At the GGA-PBEsol level, Y2SSe2 (P-6m2, No. 187) shows an electron band mass of 0.86 m0. At the GGA-PBE level, L12 Pt3Ni (Pm-3m) (remark: not the ground state) shows a N(E) within ~0.2 eV of EF of 1.669 states/eV per atom, a spin polarization near the Fermi level of -41.91 % and a maximum spin magnetic moment on a single atom of 0.639 μB. At the HSE06@PBE level, InGa4AlN6 (Cm, No. 8) shows a calculated electronic band gap of 2.79 eV. Experimentally, Mo0.5W0.5Se2 (monolayer, P63/mmc) has an optical gap of 1.57 eV (monolayer, 300 K, photoluminescence). At the GW (G0W0@PBEsol) level, WMoSe4 (P-6m2) shows a calculated electronic band gap of 1.15 eV.